DFT results

We ran DFT-r2SCAN on neutral interstitial copper (Cu(i)) in Al3BN4 (Cmc21, no. 36) (32-atom cell) and found that its net spin magnetization integrated over the cell is 1 μB and its largest atomic spin magnetic moment is 0.064 μB.
When an ultrathin sheet of GeSSe (P3m1, no. 156) (4 layers) is calculated with PBE+D3(BJ), the energy of cleavage is 0.39 J m⁻².
We ran PBE0@PBE on the (11-20) face of gallium tantalum carbide (GaTaC2) (R3m, no. 160) (3.4 Å film) and found that its calculated energy gap is 2.33 eV.
We ran DFT-PBEsol on the (100) surface of WMo (Cmmm) (11.1 Å film) (remark: doubtful: it includes the strain energy of another functional's geometry) and found that its surface energy γ is 4.02 J m⁻².
We ran revPBE on spinel zirconium(IV) nitride and found that its volume is 13.9 Å^3/atom. Measurements on Zr3N4 (I-43d) find a volume of 10.94 Å³/atom (diffraction).
We ran DFT-PBEsol on AgPS3 (C2/m, no. 12) (remark: doubtful) and found that its hole effective mass (harmonic mean over directions) is 1.111 m₀.
We ran DFT-PBEsol on Ga3Al3P5As (P3m1) and found that its a is 3.870 Å and its unit cell dimension c is 19.13 Å.
When the (100) face of niobium titanium oxide (NbTiO4) (I-4m2, no. 119) (5.9 Å film) is calculated with DFT-r2SCAN, the density of states N(E) averaged over approximately EF ± 0.2 eV is 0.284 states/eV per atom, the spin polarization P close to the Fermi level is 36.00 % and the largest atomic spin magnetic moment is 0.126 μB.
We ran DFT-r2SCAN on a neutral gallium antisite on the indium site (Ga(In)) in ordered In0.5Ga0.5P (P3m1, no. 156) (36-atom cell, from the pure elements) and found that its energy of formation is -0.39 eV.
We ran DFT-r2SCAN on a neutral magnesium vacancy (V(Mg)) in chalcopyrite magnesium silicon arsenide (32-atom cell, from the pure elements) and found that its energy of formation is 3.59 eV.
When intermetallic AuCuSn2(10-10) surface (P-3m1, no. 164) (11.0 Å film) is calculated with DFT-PBEsol, the mean nearest-neighbour distance is 2.643 Å, the film thickness measured between the outermost atomic centers is 9.398 Å and the shortest nearest-neighbor distance is 2.612 Å.
We ran DFT-PBEsol on RbAgTiO3 (C2/c) and found that its highest Gamma-point phonon wavenumber of the calculated cell is 795.1 cm⁻¹.
We ran DFT-PBEsol on a phosphorus atom occupying a sulfur lattice site (P(S)) in rock-salt calcium sulfide (6.25% P) and found that its net spin magnetization integrated over the cell is 1 μB and its largest atomic spin magnetic moment is 0.412 μB.
When 9R lithium(11-20) surface (R-3m, no. 166) (4.6 Å film) is calculated with vdW-DF-cx, the workfunction is 2.33 eV. As measured, Li (bcc, Im-3m) has a work function of 2.93 eV (298 K).
We ran DFT-PBE on the (10-10) face of indium nitride (InN) (9.2 Å film) and found that its EA is 4.53 eV. Measurements on InN (P63mc) find an electron affinity of 5.8 eV.
When L10 PdNi is calculated with DFT-PBEsol, the bulk modulus is 210 GPa.